First-principles data

r2SCAN gives CaCoAgP [P4/nmm] a magnetic moment of 0.00 μB per atom.
r2SCAN predicts that Y3Co8 [Im-3m] has a magnetic moment of 1.08 μB per atom.
r2SCAN gives SrCa2F7 [C2/m] a magnetic moment of 0.00 μB per atom.
r2SCAN gives Yb(SeO3)F [P21/c] a magnetic moment of 0.17 μB per atom.
r2SCAN gives Y3Co2Ge4 [C2/m] a magnetic moment of 0.00 μB per atom.
r2SCAN predicts that TiTaPd2 [P4/mmm] has a magnetic moment of 0.00 μB per atom.
r2SCAN+U gives Li3MnRhO6 [C2] a magnetic moment of 0.09 μB per atom.
r2SCAN+U predicts that LiCrAmF6 [P21/c] has a magnetic moment of 1.11 μB per atom.
r2SCAN predicts that La2CuGe3 [Pmm2] has a magnetic moment of 0.07 μB per atom.
r2SCAN gives LaMg2InGe [I4mm] a magnetic moment of 0.08 μB per atom.
r2SCAN gives AgRhIO6 [P-31c] a magnetic moment of 0.11 μB per atom.
r2SCAN+U+rVV10 predicts that LiTl2CrBr6 [P21/c] has a magnetic moment of 0.00 μB per atom.
r2SCAN predicts that CrNi2 [I4/mmm] has a magnetic moment of 0.18 μB per atom.
r2SCAN gives FeAsO [P21/c] a magnetic moment of 0.00 μB per atom.
r2SCAN predicts that YFe3 [R-3m] has a magnetic moment of 1.62 μB per atom. Experimentally, YFe3 (R-3m) has a saturation moment per atom of 1.31 μB.
r2SCAN+rVV10 gives C16H8Cl2CuN2O4 [P21] a magnetic moment of 0.03 μB per atom.